Benchmark for LaCuOS (P4/nmm)

Band gap
- measured: 3.1 eV (ZrCuSiAs type)
- measured: 3.14 eV (tetragonal layered LaCuOS-type, powder, optical absorption edge)
- calculated, r2SCAN: 1.93 eV
- calculated, mBJ, on the r2SCAN structure: 1.93 eV
- calculated, LAK, on the r2SCAN structure: 2.11 eV
- calculated, AM05: 1.63 eV
- calculated, r2SCAN+rVV10: 1.91 eV
- calculated, GW (G0W0@PBE): 2.50 eV
- calculated, LDA: 1.54 eV
- calculated, PBEsol: 1.57 eV
- calculated, PBE0: 3.66 eV
- calculated, RPBE: 1.70 eV
- calculated, r2SCAN with spin-orbit coupling, on the r2SCAN structure: 1.93 eV
- calculated, PBE+U: 2.18 eV
- calculated, GW (G0W0@r2SCAN): 2.89 eV
- calculated, evGW@r2SCAN: 3.32 eV

Volume
- measured: 17.00 Å³/atom (diffraction)
- calculated, optB88-vdW: 16.99 Å³/atom
- calculated, RPBE: 17.7 Å³/atom
- calculated, MACE-MPA-0+D3(BJ) (machine-learned potential): 16.29 Å³/atom
- calculated, HSE06: 16.98 Å³/atom
- calculated, B3LYP: 17.93 Å³/atom
- calculated, PBEsol: 16.23 Å³/atom
- calculated, r2SCAN: 16.89 Å³/atom
- calculated, LDA: 15.77 Å³/atom
- calculated, BLYP: 18.22 Å³/atom
- calculated, vdW-DF3-opt2: 16.59 Å³/atom
- calculated, rev-vdW-DF2: 16.69 Å³/atom
- calculated, MS0: 16.78 Å³/atom
- calculated, PBE: 17.08 Å³/atom
- calculated, SevenNet-l3i5 (machine-learned potential): 16.99 Å³/atom

Lattice constant c
- measured: 8.553 Å (ZrCuSiAs type)
- measured: 8.521 Å
- measured: 8.517 Å (powder, X-ray diffraction)
- measured: 8.53 Å (X-ray diffraction)
- calculated, PBEsol: 8.381 Å
- calculated, PBE: 8.556 Å
- calculated, vdW-DF3-opt2: 8.427 Å
- calculated, HSE06: 8.561 Å
- calculated, LDA: 8.299 Å
- calculated, revTPSS: 8.41 Å
- calculated, r2SCAN+D3: 8.459 Å
- calculated, r2SCAN: 8.53 Å
- calculated, MS2: 8.469 Å
- calculated, AM05: 8.399 Å
- calculated, r2SCAN+D4: 8.485 Å
- calculated, rVV10: 8.582 Å
- calculated, BLYP: 8.81 Å
- calculated, PBE0: 8.555 Å